DFT results

Crystal; Space group; Case; Theory; Remark; Result; measured
ordered In₀.₂Ga₀.₂Al₀.₆As; #160; Si_Al (site 3 of 3), 1-in-12 replacement; PBE; -; energy of substitution 1.69 eV; -
SnC2Si9; P3; -; LDA; doubtful: it includes the strain energy of another functional's geometry; mixing enthalpy with respect to P3 SnSi₃ and P3 CSi₃ -27.97 meV/atom; -
InBP₂; #160; -; r²SCAN+rVV10; -; calculated band-gap energy 0.00 eV; -
In2NP; P3m1; -; PBE+D3(BJ); doubtful: it includes the strain energy of another functional's geometry; E_form 0.10 eV per atom; -
FeRhSi; #189; -; SevenNet-l3i5 (machine-learned potential); -; E_form -0.51 eV per atom; -
B1 barium sulfide; -; -; PBEsol; -; average volume per atom 31.7 Å^3/atom; volume = 32.58 Å³/atom (diffraction)
ordered TaS₀.₅Se₁.₅; #156; I_Se (site 3 of 3), 1-in-12 replacement; r2SCAN; doubtful: the cells may differ in a second way, such as a distortion that only some of them made, so their differences needn't come from the stated change; electronic density of states near the Fermi level (within about 0.4 eV) 0.474 states/eV per atom; -
LaCo₂Ge₂; #139; (101) face, film thickness 11.4 Å; r2SCAN; -; calculated band-gap energy 0.00 eV; -